DFT results

* CHfNZr [P3m1, no. 156]: DFT-r2SCAN E_form -1.37 eV/atom
* sphalerite TeZn: DFT-PBEsol mean atomic volume 28.0 Å³ per atom; vs experimental value: volume 28.08 Å³/atom (diffraction)
* SSe₃Sr₄ [Pm3̄m, no. 221]: DFT-PBE (remark: doubtful: it includes the strain energy of another functional's geometry) E_mix (ref. SrS and SrSe, both Fm3̄m) 10.70 meV per atom
* W [P6/mmm, no. 191]: DFT-PBEsol mass density 18.99 g/cc, mean nearest-neighbour distance 2.577 angstrom, unit-cell edge length a 4.649 angstrom, cell length c 2.577 angstrom, average W-site bond length (first coordination sphere) 2.862 angstrom; vs experimental value: W (Im-3m): density 19.3 g/cm³ (bulk)
* magnesium zinc oxide MgZnO₂ [P4/mmm, no. 123]: GW (G0W0@PBE) theoretical energy gap 3.36 eV; vs experimental value: MgZnO2 (alloy, P63mc): band gap 4.5 eV (film)
* scandium copper sulfide ScCuS₂ [P3m1, no. 156]: DFT-PBEsol (remark: without LO-TO splitting) maximum zone-center phonon frequency (no LO-TO splitting) 372 1/cm
* marcasite-type As₂Ru [Pnnm, no. 58]: PET-OMat-S (machine-learned potential) mean atomic volume 17.2 Å³ per atom; vs experimental value: volume 16.61 Å³/atom (diffraction)
* Ti4C3N [Pm-3m]: revPBE electronic DOS in a window of about ±0.4 eV centered on the Fermi energy 0.227 states/eV per atom
* beta-O₂Pb: LAK E_form -1.02 eV/atom; vs experimental value: formation enthalpy -277.4 kJ/mol (tetragonal, 298 K)
* aluminum gallium nitride AlGa₃N₄ [P4̄3m, no. 215]: DFT-PBEsol bulk elastic modulus 191 GPa
* Ta₃Nb intermetallic [Fm3̄m, no. 225]: DFT-PBEsol mean atomic volume 17.6 Å³ per atom
* alpha-quartz O₂Si: DFT-PBEsol isotropic shear modulus μ (Hill approximation) 39.72 GPa, Hill-averaged Young's modulus 82.39 GPa, stiffness matrix element C11 75.26 GPa, stiffness matrix element C12 2.89 GPa, stiffness matrix element C13 5.82 GPa; vs experimental value: shear modulus 45 GPa (quartz, isotropic polycrystalline average), Young's modulus 76 GPa (quartz, single crystal, whisker, along whisker axis), C11 86.8 GPa (α quartz, single crystal), C12 7 GPa (experiment quoted from Kushibiki et al.), C13 11.94 GPa (296 K, ultrasonic pulse-echo)